DFT results

titanium orthosilicate (space group No. 119)
functional: LDA
formation energy per atom: -3.2 eV per atom

Sc3ZnC (space group Pm-3m)
functional: SevenNet-0 (machine-learned potential)
atomic volume: 18 Å^3/atom

magnesium boron nitride (space group No. 123), +1.2% axial strain in the [110] direction
functional: r2SCAN
average Poisson strain: -0.338 %

Pd2InTi (space group P4/mmm)
functional: HISS
calculated VBM–CBM gap: 0.0 eV

Y3NiAl5 (space group No. 189)
functional: PBEsol
atomic volume: 20 Å^3/atom

Pd2InF8 (space group No. 12)
functional: rVV10
formation energy per atom: -1.7 eV per atom

Na2N3Br (space group No. 127)
functional: PET-OMat-S (machine-learned potential)
remark: without LO-TO splitting
top zone-centre optical mode: 2192 cm-1

Mg2Hg2SeTe3 (space group P3m1)
functional: PBEsol
bulk modulus B0: 40 GPa

CdZn5S4Se2 (space group No. 156), strained +6.75% in shear between [0001] and [11-20]
functional: PBEsol+D3(BJ)
calculated VBM–CBM gap: 1.4 eV

ZnGaAlSeS2Te (space group P1)
functional: r2SCAN
calculated lowest direct band-gap energy E_dir: 2.002 eV

KCu2BiCl6 (space group No. 148)
functional: vdW-DF-cx
atomic volume: 29 Å^3/atom

SbAsP6 (space group No. 146)
functional: LDA
C44: 41.39 GPa
max. Γ phonon freq. (computed cell): 399.7 cm-1
Poisson's ratio from the Hill-averaged bulk and shear moduli: 0.315
speed of sound (longitudinal, polycrystalline): 4.181 km s⁻¹
polycrystalline transverse sound velocity: 2.173 km s⁻¹
θD^el: 265.2 K

molybdenum trioxide (space group No. 173), biaxially strained by -2.4% in the (10-10) plane
functional: r2SCAN
atomic volume: 12 Å^3/atom
experimental value: unstrained MoO3 (Pnma): volume = 12.69 Å³/atom (diffraction)

NbZrTa2Ge2 (space group No. 107)
functional: r2SCAN
crystal density: 10.66 g cm⁻³
average nearest-neighbor distance: 2.737 Å
lattice parameter a: 3.841 Å
lattice parameter c: 14.61 Å
average nearest-neighbor distance at the 5-coordinate Nb site: 2.771 Å

Al7N2P4As (space group R3m), on the lattice of Ga7N2P4As
functional: HISS
calculated lowest direct band-gap energy E_dir: 0.953 eV

Ni2Bi (space group No. 227)
functional: SevenNet-0 (machine-learned potential)
modulus of rigidity (Hill average): 5.34 GPa
E_Hill: 15.76 GPa
C11: 113.5 GPa
C12: 100.9 GPa
C44: 4.78 GPa
Poisson's ratio from the Hill-averaged bulk and shear moduli: 0.475

HfSn3S7Se (space group R3m)
functional: r2SCAN
formation energy per atom: -0.8 eV per atom

Cu2NiSiO4 (space group No. 10)
functional: HSE06
formation energy per atom: -1.6 eV per atom

2H-ScCuO2, +2% axial strain in the [0001] direction
functional: PBEsol
atomic volume: 13 Å^3/atom
experimental value: unstrained ScCuO2 (P63/mmc): volume = 12.78 Å³/atom (11 K, diffraction)

AgLiCdO2 (space group No. 12)
functional: r2SCAN
CBM effective mass: 0.16 m_e

KLi4NBr2 (space group No. 166)
functional: PBE0-1/3
remark: without LO-TO splitting
top zone-centre optical mode: 710 cm-1

GaBNAs (space group No. 187), (0001) plane strained biaxially by -3%, remaining dimensions unchanged
functional: HSE06+D3
calculated lowest direct band-gap energy E_dir: 0.594 eV
strain energy Es: 55.32 meV atom⁻¹
average of the two in-plane principal stresses (tension taken as positive): -18.99 GPa

HfNbC2 (space group No. 166), biaxially strained by +2% in the (11-20) plane
functional: PBEsol
ρ(300 K): 22 μΩ-cm

Ca3Cd2Cu2As4 (space group No. 164), in the unit cell of Ca3Mg2Cu2As4
functional: PET-OMAD-S (machine-learned potential)
minimum optical phonon frequency ω_min at the Γ point (imaginary modes negative): 49.23 cm-1